Calculated properties

HgCd3STe3 (space group P3m1)
functional: DFT (r2SCAN)
remark: doubtful: the gap is so narrow that the bands may be inverted
mean electron effective mass: 0.05 m_e

magnesium orthogermanate (Mg₂GeO₄) (space group Cmc2₁)
functional: DFT (r2SCAN)
volume: 9 Å³/atom
measured: Mg2GeO4 (Fd-3m): volume 10.01 Å³/atom (diffraction)

MoPt₂Al (space group P4/mmm)
functional: SCAN+rVV10
volume: 14 Å³/atom

Zr₃In (space group P6₃/mmc)
functional: HSE03
bulk modulus: 101 GPa

Zr₄Ru (space group I4/m)
functional: DFT-LDA
remark: doubtful: it includes the strain energy of another functional's geometry
formation energy: -0.2 eV/atom

Ru₂Al₃ (space group P3̄m1)
functional: DFT (r2SCAN)
remark: doubtful
Drude plasma energy (along c): 3.159 eV

TiCu₂Ir (space group Fm3̄m)
functional: DFT (r2SCAN)
density of states within about 0.2 eV of the Fermi level: 1.364 states/eV per atom
mean Fermi velocity: 2.315 10⁵ m/s
Drude plasma energy (mean over directions): 4.759 eV
resistivity times mean free path, ρλ (mean over directions): 7.066 10⁻¹⁶ Ω m²

MgMnCo2 (space group P4/mmm), -2.25% biaxial strain in the (001) plane, other dimensions held
functional: PBEsol+DMFT
calculated band gap: 0.0 eV